First-principles data

* C24H34Cl4N2O4Ti (space group P-1): r²SCAN r2SCAN gap without SOC 2.07 eV
* Na$_3$LiTh$_2$S$_6$ (space group C2/m): r²SCAN r2SCAN gap without SOC 3.26 eV
* RbLiCeBr$_6$ (space group P$\bar{3}$1c): r²SCAN r2SCAN gap without SOC 1.52 eV
* ZrO2 (space group P42/nmc): r²SCAN r2SCAN gap without SOC 4.60 eV [measured: band gap 5.8 eV (tetragonal)]
* C10H10Cl2N2S2Zn (space group C2/c): r²SCAN r2SCAN gap without SOC 2.60 eV
* Cs$_3$HBr$_2$ (space group P$\bar{3}$m1): r²SCAN r2SCAN gap without SOC 3.49 eV
* Cs3YSc2Te6 (space group C2/m): r²SCAN r2SCAN gap without SOC 1.26 eV
* RbZn$_2$(BO$_3$)Cl$_2$ (space group R32): r²SCAN r2SCAN gap without SOC 4.37 eV [measured: optical gap 6.25 eV (UV absorption edge)]
* NaSrSb (space group P-62m): r²SCAN r2SCAN gap without SOC 1.43 eV
* C$_8$H$_{10}$K$_2$O$_{10}$ (space group P2$_1$/c): r²SCAN r2SCAN gap without SOC 4.90 eV
* strontium indium oxide (SrIn$_2$O$_4$) (space group Fd$\bar{3}$m): r²SCAN r2SCAN gap without SOC 2.39 eV [measured: SrIn2O4 (orthorhombic, Pnma): band gap 3.67 eV (powder, diffuse reflectance)]
* Ag$_2$HfTeO$_6$ (space group Fm$\bar{3}$m): r²SCAN r2SCAN gap without SOC 2.22 eV